1. Ba6RhPtAg2 in P21/c: r2SCAN heat of formation -0.36 eV/atom
2. tetragonal Al$_{2}$Ir$_{2}$CoTi$_{2}$Mg in P-4m2, no. 115: r2SCAN heat of formation -0.78 eV/atom
3. La2RuRh3As4 in P-4m2: r2SCAN heat of formation -1.02 eV/atom
4. orthorhombic NpRa$_{2}$N$_{3}$ in Cmme, no. 67: r2SCAN heat of formation -1.00 eV/atom
5. rhombohedral TiHf$_{3}$Sc$_{4}$N$_{8}$ in R-3m, no. 166: r2SCAN heat of formation -2.10 eV/atom
6. monoclinic CeNa$_{2}$SbTe$_{4}$ in P2/m, no. 10: r²SCAN+rVV10 heat of formation -1.04 eV/atom
7. tetragonal Zn$_{4}$PtY$_{5}$ in P4/mmm, no. 123: r2SCAN heat of formation -0.57 eV/atom
8. tetragonal NdBiP$_{2}$O$_{8}$ in I-4m2, no. 119: r2SCAN heat of formation -2.65 eV/atom
9. BaScSb in I4/mmm: r²SCAN+rVV10 heat of formation -0.99 eV/atom
10. Zr4MnCu in P4/mcc: r2SCAN heat of formation -0.05 eV/atom
11. monoclinic C$_{7}$H$_{14}$CuN$_{4}$S$_{2}$ in P2$_{1}$, no. 4: r²SCAN+rVV10 heat of formation -0.09 eV/atom
12. orthorhombic HfCuTlTe$_{2}$Se in Cmcm, no. 63: r²SCAN+rVV10 heat of formation -0.75 eV/atom
13. tetragonal In$_{8}$Mg in I4/mmm, no. 139: r2SCAN heat of formation -0.03 eV/atom
14. triclinic C$_{14}$H$_{15}$BrN$_{2}$O in P-1, no. 2: r²SCAN+rVV10 heat of formation -0.10 eV/atom
15. monoclinic V$_{4}$NbN$_{2}$ in C2/m, no. 12: r2SCAN heat of formation -0.85 eV/atom
16. B1 ScSb: r²SCAN+rVV10 heat of formation -1.13 eV/atom [lab value: formation enthalpy = -224 kJ/mol (298 K, direct synthesis calorimetry)]